First-principles data

r²SCAN gives fluorite-type PtSn2 ((110) in-plane biaxial strain of -1.2%) a DOS within ~0.2 eV of EF of 0.313 states/eV per atom, an average Fermi velocity of 9.198 10⁵ m/s, a strain-induced change in total energy of 2.454 meV/atom and a ⟨σ∥⟩ (tension positive) of -1.350 GPa.
PET-OMAD-S+D3(BJ) (machine-learned potential) predicts that ordered In0.5Al0.5N in R-3m has an atomic volume of 10.1 Å³/atom.
GGA-PBEsol predicts that tin lead oxide (Sn3Pb5O12) in P1 ((001) in-plane biaxial strain of +1%, no out-of-plane cell relaxation) has a strain-induced change in total energy of 1.934 meV/atom and a ⟨σ∥⟩ (tension positive) of 2.047 GPa.
r²SCAN gives the V-Ni-Pd compound V4NiPd in Cmmm ((001) in-plane biaxial strain of +1.5%) a softest optical mode frequency at q = 0 (negative if unstable) of 84.16 cm⁻¹.
r²SCAN predicts that ordered Mg0.4Zn0.6O in I4/mmm ((001) in-plane biaxial strain of +1%) has an atomic volume of 9.7 Å³/atom.
PET-OMat-S (machine-learned potential) predicts that hafnium silicide (Hf3Si2) in P4/mbm ((001) in-plane biaxial strain of +1%, no out-of-plane cell relaxation) has a strain-induced change in total energy of 3.859 meV/atom and a ⟨σ∥⟩ (tension positive) of 3.312 GPa.
TPSSh predicts that TlGaSSe in P63mc (remark: doubtful) has a calculated Eg^dir of 0.286 eV.
r²SCAN gives the Re-In-Al compound ReInAl2 in I4/mmm a DOS within ~0.2 eV of EF of 0.382 states/eV per atom and an average Fermi velocity of 4.213 10⁵ m/s.
DD-r²SCANH gives CuAu-ordered InGaP2 in P-4m2 (-0.5% uniaxial strain along [001]) a calculated Eg^dir of 1.826 eV. In the lab, unstrained InGaP2 (alloy, F-43m) shows a band gap of 1.9 eV (295 K).
optB88-vdW gives Ba2Bi2O2S3 in C2/m ((100) in-plane biaxial strain of -0.75%) an atomic volume of 25.5 Å³/atom.
r²SCAN gives Al3As2Ga2P3 in R3m ((0001) in-plane biaxial strain of +0.5%) an atomic volume of 21.5 Å³/atom.
GGA-PBEsol gives Cd4SSeTe2 in P3m1 a bulk modulus B of 47 GPa.